{"formula": "TaNbRuCo3", "sg": "R3m, rhombohedral", "case": "(11-20) plane strained biaxially by +2.4%", "xc": "SCAN+rVV10", "magnetic moment per atom [μ_B/atom]": 0.8}
{"formula": "NiAuIn4", "sg": "P4/mmm, tetragonal", "xc": "PBEsol", "heat of formation [eV atom⁻¹]": -0.2}
{"formula": "N", "sg": "P-1", "case": "-1.5% uniaxial strain along [010]", "xc": "rev-vdW-DF2", "E_strain [meV per atom]": 0.201, "σ (uniaxial, tension positive) [GPa]": -0.041}
{"formula": "C16H6Cl2N4", "sg": "P21/c", "case": "at 4 GPa", "xc": "rVV10", "volume [Å3/atom]": 10, "lab value": "C16H6Cl2N4 (P21/c) at ambient pressure: volume 11.69 Å³/atom (296 K, diffraction)"}
{"formula": "pyrite-type lead dioxide", "case": "(001) plane strained biaxially by -1%", "xc": "mBJ", "calculated E_gap [eV]": 0.0, "lab value": "unstrained PbO2 (β, P42/mnm): optical gap 1.7 eV"}
{"formula": "La2LuScO6", "sg": "P-6m2, hexagonal", "xc": "SOGGA", "effective mass of electrons [m_e]": 0.50}
{"formula": "BaSbAsO6", "sg": "P312, trigonal", "xc": "HSE06", "calculated E_gap [eV]": 5.0}
{"formula": "Ti3Co2NiSi3", "sg": "P3m1, trigonal", "xc": "MACE-MPA-0 (machine-learned potential)", "bulk modulus B_0 [GPa]": 144}
{"formula": "cubic Mn3Ga", "sg": "Fm-3m, cubic", "case": "(111) plane strained biaxially by +2%", "xc": "r2SCAN", "average DOS within approximately ±0.2 eV of the Fermi level [states/eV per atom]": 0.573, "⟨v_F⟩ [10⁵ m/s]": 4.139, "degree of spin polarisation around E_F [%]": -6.82, "largest atomic spin magnetic moment [Bohr magnetons]": 3.744, "lab value": "unstrained Mn3Ga (I4/mmm): ordered moment 2 μB (powder, for Mn, neutron diffraction)"}
{"formula": "Hf2Ti4AgSb", "sg": "Pm, monoclinic", "xc": "PET-OMat-S (machine-learned potential)", "isotropic shear modulus μ (Hill approximation) [GPa]": 51.66, "E_Hill [GPa]": 134.2, "Poisson's ratio ν_H in the Hill approximation": 0.298, "polycrystalline P-wave velocity [km/s]": 4.568, "v_t (polycrystal) [km/s]": 2.449, "Debye temperature Θ_D from the average sound velocity [K]": 306.5}
{"formula": "Rb2MgMnF6", "sg": "P4/mmm, tetragonal", "xc": "LDA+U", "remark": "not the ground state", "largest atomic spin magnetic moment [Bohr magnetons]": 4.547}
{"formula": "IrAl7", "sg": "Fm-3m", "xc": "PBEsol", "heat of formation [eV atom⁻¹]": -0.2}